Simulation summary

Within hybrid DFT (HSE06), GaAl7P2As6 [Pm] is found to have a shortest distance from Ga to its first shell of neighbours of 2.408 Å and a longest distance from Ga to its first shell of neighbours of 2.471 Å.

CsNaTlBi [R3m] was studied in HSEsol, where its calculated band gap equals 0.78 eV.

Within DFT (r2SCAN), LiNbO2 [P63/mmc] is found to have a volume of 9.5 Å³/atom. Experiment gives LiNbO2 (P63/mmc) a volume of 9.66 Å³/atom (diffraction).

Within HSE06+D3, selenium [No. 63] is found to have a volume of 31.1 Å³/atom. In experiments on Se (P21/c), the volume is 28.47 Å³/atom (173 K, diffraction).

Mo<sub>3</sub>Co<sub>2</sub>Ni [No. 187] was studied in DFT (r2SCAN), where its density equals 9.778 g/cm³, its mean distance to the nearest neighbour equals 2.628 Å, its lattice constant a equals 2.669 Å, its lattice constant c equals 12.78 Å and its mean distance from the Co site to its 12 nearest neighbours equals 2.649 Å.

Within hybrid DFT (HSE06), Ag2HgGeS4 [I-42m] is found to have a volume of 23.3 Å³/atom.

CoNiSi<sub>2</sub> [No. 26] (+0.5% biaxial strain parallel to (001)) was studied in DFT (r2SCAN), where its density of states within about 0.2 eV of the Fermi level equals 0.312 states/eV per atom, its energy relative to the unstrained cell equals 0.551 meV/atom and its mean in-plane stress, positive in tension equals 1.453 GPa.

Within DFT-PBEsol, Cr5Co3 [Cmmm] is found to have a bulk modulus of 264 GPa.